DFT results

Crystal & Symmetry & Theory & Remark & Calculated band gap [eV] & measured \\
\hline
SnGeTe2 & R3m & HSE06 with spin-orbit coupling & - & 0.39 & - \\
ScNiAl2 & P4/mmm & r2SCAN & - & 0.00 & - \\
BaTe$_3$O$_8$ & P4$_2$/m, no. 84 & HSE06+D3 & - & 3.84 & - \\
BiP & Pnma & HSE06+D3 & - & 0.00 & - \\
ordered Mg$_{0.5}$Cd$_{0.5}$SiAsP & P1, no. 1 & DD-r2SCANH with spin-orbit coupling & - & 2.08 & - \\
ordered PdTe$_{0.5}$S$_{0.5}$ & P$\bar{4}$m2, no. 115 & r2SCAN & - & 0.00 & - \\
Y3ScO6 & R-3 & HSE06 & - & 6.23 & - \\
GaSO3Cl2F & P-1 & HSE06 & - & 5.96 & - \\
CsW2(NO2)F14 & P-1 & HSE06 & - & 6.00 & - \\
Os$_8$Ga$_4$Sn$_3$Ge$_6$ & C2/c, no. 15 & HSE06 & - & 0.92 & - \\
HgNO$_2$ & P2$_1$/c, no. 14 & HSE06 & - & 3.27 & - \\
HfTeO$_5$ & C2/c, no. 15 & HSE06 & - & 3.90 & - \\
Sr$_3$Al$_2$O$_6$ & R$\bar{3}$c, no. 167 & HSE06 & - & 5.06 & Sr3Al2O6 (Pa-3): band gap 6.3 eV \\
α-SnO & P4/nmm, no. 129 & r2SCANh & - & 0.78 & band gap 0.7 eV \\
KTlRe$_2$O$_8$ & P2$_1$, no. 4 & HSE06 & - & 4.58 & - \\
CaSO$_4$ & I$\bar{4}$2m, no. 121 & HSE06 & - & 7.91 & - \\
Nb6GeSb & Pm-3 & r2SCAN & - & 0.00 & - \\
BaEr2PtO5 & Pnma & HSE06 & 4f levels left out & 4.09 & - \\
Ta2GeSi3 & P4mm & r2SCAN & - & 0.00 & TaGe0.5Si1.5 (alloy): band gap 0 eV (metallic, no gap) \\
HF & Cmc2$_1$, no. 36 & HSE06 & - & 10.49 & - \\
Be$_5$GeAs$_2$Se$_4$ & P$\bar{4}$m2, no. 115 & DD-RSH-CAM with spin-orbit coupling & - & 2.57 & - \\
ordered Mg$_{1.5}$Cd$_{0.5}$Zn$_2$Si$_3$As$_6$S & Pmm2, no. 25 & r2SCANh & - & 0.93 & - \\
cristobalite-like GeSe$_2$ & I$\bar{4}$2d, no. 122 & DD-r2SCANH with spin-orbit coupling & - & 2.55 & GeSe2 (amorphous): optical gap 2.18 eV (298 K, Tauc gap) \\
PdO$_2$ & P$\bar{3}$m1, no. 164 & DD-r2SCANH with spin-orbit coupling & - & 2.21 & - \\
MoSCl & F$\bar{4}$3m, no. 216 & HSE06 & - & 1.86 & - \\
La$_6$AgIn$_3$Te$_{14}$ & P3, no. 143 & HSE06 & - & 0.88 & - \\
BaInTeI & R3m, no. 160 & HSE06 & - & 2.31 & - \\
Ag3Au3Ge10P12 & R3m & HSE06 & - & 0.86 & - \\
W$_3$BS$_8$ & Pmc2$_1$, no. 26 & HSE06 & - & 2.33 & - \\
Cs$_6$MgTl$_6$Sn$_6$ & R$\bar{3}$, no. 148 & HSE06 & - & 0.95 & - \\
SiC & Pbca, no. 61 & GW (G₀W₀@r2SCAN) & - & 3.87 & SiC (3C): band gap 2.3 eV (indirect; same value listed for 0 K and room temperature) \\
MgBe2P2 & P-3m1 & HSE06 & - & 1.27 & - \\